- trigonal AgAlS2 (silver aluminum disulfide) in P3m1, trigonal, +1% uniaxial strain along [11-20]: B3PW91 calculated VBM–CBM gap 3.13 eV; vs lab value: unstrained AgAlS2 (I-42d): band gap 3.13 eV (single crystal, room-temperature gap)
- hexagonal zirconium vanadium silicide (ZrVSi) in P-62m, hexagonal: GGA-PBEsol calculated VBM–CBM gap 0.00 eV
- tetragonal FeNb2O6 (ferrous niobate) in P4_2/mnm, tetragonal: HSE06 hybrid DFT calculated VBM–CBM gap 1.77 eV; vs lab value: FeNb2O6 (columbite, Pbcn): optical gap 2.08 eV (Fe2+ to Nb5+ charge-transfer transition)
- orthorhombic strontium copper fluoride (Sr2CuF6) in Cmce, orthorhombic, +1% uniaxial strain along [100]: r2SCAN meta-GGA calculated VBM–CBM gap 2.48 eV